Simulation summary

Measurements on LiAlSiO4 (Pc) find a volume of 11.67 Å³/atom (diffraction). We ran r²SCAN on γ-eucryptite (LiAlSiO4) (Pc) and found that its volume is 11.5 Å³ per atom. In experiments on Hf0.5Ti0.5O2 (orthorhombic, Pbcn), the optical gap is 3.42 eV (film, annealed, indirect allowed transition, XPS Hf:Ti 0.38:0.62, optical absorption). When tetragonal ordered Hf0.5Ti0.5O2 (P-42_1m, no. 113) is calculated with HSE06, the calculated band gap is 3.94 eV. When TlTe2 (Cmcm) is calculated with HSE06, the calculated band gap is 0.00 eV. We ran r²SCAN on the (001) facet of defect stannite zinc selenogallate and found that its surface energy is 0.50 J/m². We ran r²SCAN+rVV10 on the (11-20) facet of rhombohedral rubidium hexafluoroantimonate (R-3, no. 148) and found that its semilocal electron affinity is 4.09 eV and its semilocal ionisation energy is 10.34 eV. We ran HSEsol on chalcopyrite lithium aluminum ditelluride and found that its calculated band gap is 2.96 eV. We ran r²SCAN+rVV10 on MgZnTeSe (P3m1) and found that its energy of formation is -0.96 eV per atom. When rhombohedral AuSiP (R3m, no. 160) is calculated with r²SCAN+rVV10, the bulk modulus is 91 GPa. When orthorhombic Ti3Sn2O10 (Cmm2, no. 35) is calculated with HSE06, the calculated band gap is 3.46 eV. When SrIn2O4 (Pnma) is measured, the band gap is 3.6 eV (tunnel structure). When calcium ferrite-type strontium indium oxide is calculated with G0W0 with the Bethe-Salpeter equation (from r²SCAN), the calculated optical gap by G0W0 and the Bethe-Salpeter equation is 3.64 eV, the energy of the lowest direct exciton by G0W0 and the Bethe-Salpeter equation is 3.69 eV and the calculated binding energy of the exciton that the optical gap counts is 0.22 eV. When hexagonal RaAl2O4 (P6_322, no. 182) is calculated with HSE06, the calculated least direct gap is 5.54 eV. When triclinic Sc17Ir6MoO36 (P1, no. 1) is calculated with r²SCAN, the density is 6.11 g/cm³, the energy above competing phases is 122 meV/atom and the cohesive energy is 6.58 eV/atom. When the (100) facet of orthorhombic silver indium disulfide (Pna2_1, no. 33) is calculated with r²SCAN+rVV10, the surface energy is 0.55 J/m². We ran r²SCAN on triclinic AlGe (P-1, no. 2) and found that its density is 3.91 g/cm³, its energy above competing phases is 51 meV/atom, its cohesive energy is 3.68 eV/atom and its states at Fermi level is 0.02 per eV per atom. We ran r²SCAN+rVV10 on trigonal SrMn2Sb2 (P-3m1, no. 164) and found that its largest atomic moment is 4.24 μB and its magnetisation is 0.00 T. We ran r²SCAN on triclinic Zr27Ti26C54P (P-1, no. 2) (no spin) and found that its energy of formation is -0.86 eV per atom.